Task: estimate the PET-OMAD-S (machine-learned potential) result for WTaN [P4/nmm, #129].
Answer: bulk elastic modulus 321 GPa

Measurements on ZnSe (P63mc) find a band gap of 2.87 eV (at 15 K, by transmission spectroscopy, on a single crystal).
Task: estimate the GW (G0W0 from PBE) result for ZnSe [F-43m] (on the lattice of ZnS).
Answer: calculated electronic band gap 3.16 eV

Q: What does PET-OMAD-S (machine-learned potential) give for B2 AlRu [Pm-3m, #221]?
A: The aggregate compressional wave velocity VP is 6.453 km s⁻¹, the transverse acoustic velocity vT in polycrystalline form is 3.499 km s⁻¹ and the Debye temperature from elastic constants is 492.4 K.

Task: estimate the WC result for Al2ZnO4 spinel.
Answer: calculated electronic band gap 3.96 eV

In experiments on LaAuGe (P63mc), a = 4.462, c = 8.161 Å (diffraction).
Task: estimate the DFT (PBEsol) result for LaAuGe [P63mc].
Answer: cell parameter a 4.478 Å, c lattice constant 7.935 Å, density ρ 9.845 g/cm³ and average nearest-neighbour interatomic distance 2.780 Å

Experimentally, YAg (Pm-3m) has a C11 of 102.4 GPa (300 K, experiment quoted from Morris et al. 2004) and a C12 of 54 GPa (300 K, experiment quoted from Morris et al. 2004).
Task: estimate the DFT (PBEsol) result for YAg [Pm-3m].
Answer: DOS within ~0.2 eV of EF 0.652 states/eV per atom, mean Fermi speed 5.460 10⁵ m/s, GH 29.25 GPa, Hill-averaged Young's modulus 77.74 GPa, elastic tensor component C11 101.8 GPa and elastic tensor component C12 62.48 GPa

Experimentally, unstrained Be2C (Fm-3m) has a volume of 6.77 Å³/atom (diffraction).
Q: What does DFT (PBEsol) give for Be2C [Fm-3m, #225] (biaxial ε∥ = +0.8%, (001) plane)?
A: The volume is 6.8 Å^3/atom.

Task: estimate the DFT (r2SCAN) result for Li [Im-3m, #229] (at 2 GPa).
Answer: DOS within ~0.2 eV of EF 0.424 states/eV per atom and mean Fermi speed 9.237 10⁵ m/s

Task: estimate the vdW-DF-cx result for Sc2Ge [P6_3/mmc, #194].
Answer: volume 19.3 Å^3/atom

Task: estimate the PET-OMAD-S (machine-learned potential) result for SnAuCd2 [F-43m, #216] (remark: without LO-TO splitting).
Answer: highest-frequency Γ mode without LO–TO splitting 106 cm-1

Q: What does DFT (PBEsol) give for In3NP2 [P3m1, #156]?
A: The enthalpy of formation is 0.01 eV atom⁻¹.

Task: estimate the WC result for purple plague (Al2Au) [Fm-3m, #225] (biaxial ε∥ = +1.6%, (110) plane).
Answer: DOS within ~0.2 eV of EF 0.307 states/eV per atom and mean Fermi speed 10.61 10⁵ m/s

As measured, RbCl0.25Br0.75 (alloy, Fm-3m) has a static permittivity of 5.08 (single crystal, 298 K).
Task: estimate the DFT (PBEsol) result for Rb4Br3Cl [Pm-3m].
Answer: static εr 5.7

Q: What does DFT (PBEsol) give for Na4I3Br [Pm-3m, #221]?
A: The enthalpy of formation is -1.47 eV atom⁻¹.

Experimentally, CuI (F-43m) has a hole mass of 1.4 m_e (from emission band temperature shift, exciton-electron collision emission).
Task: estimate the DFT-LDA result for γ-CuI.
Answer: hole effective mass (harmonic mean over directions) 0.343 mₑ

Task: estimate the DFT (PBEsol) result for BaCuAs [P-6m2, #187].
Answer: enthalpy of formation -0.77 eV atom⁻¹

Q: What does DFT (PBEsol) give for Cs3RbF4 [Pm-3m]?
A: The volume is 25.5 Å^3/atom.

Q: What does DFT (r2SCAN) give for WMo2 [P-3m1]?
A: The volume is 15.7 Å^3/atom.

Task: estimate the DFT (r2SCAN) result for Ti2MoHfN4 [I-4m2, #119].
Answer: enthalpy of formation -1.49 eV atom⁻¹

Q: What does DFT (PBEsol) give for AlIn2P2As [P3m1, #156]?
A: The bulk elastic modulus is 69 GPa.

Task: estimate the DFT (PBE) result for B2 MoW [Pm-3m, #221] (remark: doubtful).
Answer: mean Fermi speed 5.808 10⁵ m/s

Task: estimate the DFT (PBEsol) result for SnKP [P6_3/mmc, #194] (keeping the KZnP lattice).
Answer: DOS within ~0.2 eV of EF 0.567 states/eV per atom

Q: What does revPBE give for NbW [Pm-3m]?
A: The volume is 17.3 Å^3/atom.

Q: What does HSE06@PBE give for chalcopyrite NaPN2 [I-42d, #122]?
A: The calculated electronic band gap is 6.14 eV.

Experiment gives ZrC (Fm-3m) at ambient pressure a zone-centre TO phonon of 13 THz (zone-centre optical mode, TO and LO not distinguished).
Task: estimate the PET-OMAD-S (machine-learned potential) result for B1 ZrC (at 4 GPa) (remark: without LO-TO splitting).
Answer: highest-frequency Γ mode without LO–TO splitting 415 cm-1

Task: estimate the DFT (r2SCAN) result for Al3P2As [I-4m2, #119].
Answer: enthalpy of formation -0.70 eV atom⁻¹

In the lab, unstrained LuH2 (cubic fluorite, Fm-3m) shows a resistivity of 9.3 μΩ cm (295 K, four-probe resistivity).
Q: What does DFT (r2SCAN) give for fluorite-type LuH2 [Fm-3m] (+2.25% biaxial strain in the (001) plane, other dimensions held)?
A: The lowest zone-center optical phonon frequency (negative if imaginary) is 914.0 cm-1, the ab-plane electron-phonon resistivity at 300 K is 15.73 μΩ-cm, the c-axis ρe-ph at 300 K is 16.10 μΩ-cm, the electron-phonon coupling parameter is 0.358 and the electronic mean free path at T = 300 K is 9.131 nm.

Q: What does DFT-LDA give for InBP2 [P-4m2, #115]?
A: The enthalpy of formation is 0.03 eV atom⁻¹.

Q: What does PET-OMat-S+D3(BJ) (machine-learned potential) give for PdTiGe [F-43m, #216] (remark: without LO-TO splitting)?
A: The highest-frequency Γ mode without LO–TO splitting is 257 cm-1.

Experimentally, unstrained CaS (NaCl structure, Fm-3m) has a band gap of 4.43 eV (2 K, indirect, X-Gamma).
Q: What does GW (G0W0 from PBE) give for rocksalt CaS [Fm-3m, #225] ((001)-plane biaxial strain: +1.5%, cell clamped out of plane)?
A: The calculated electronic band gap is 4.12 eV.

When Rb2SiF6 (Fm-3m) is measured, the density is 3.332 g/cm³ (293 K) and a = 8.47 Å (J1_1 (K2PtCl6 type), diffraction).
Q: What does DFT (r2SCAN) give for Rb2SiF6 [Fm-3m]?
A: The density ρ is 3.525 g/cm³, the average nearest-neighbour interatomic distance is 1.989 Å, the cell parameter a is 8.386 Å and the mean bond length between the Si site and its 6 nearest neighbours is 1.702 Å.

When unstrained Cu2O (cuprite, Pn-3m) is measured, the band gap is 2.17 eV.
Task: estimate the WC result for cuprite Cu2O (biaxial ε∥ = -1%, (001) plane).
Answer: calculated electronic band gap 0.52 eV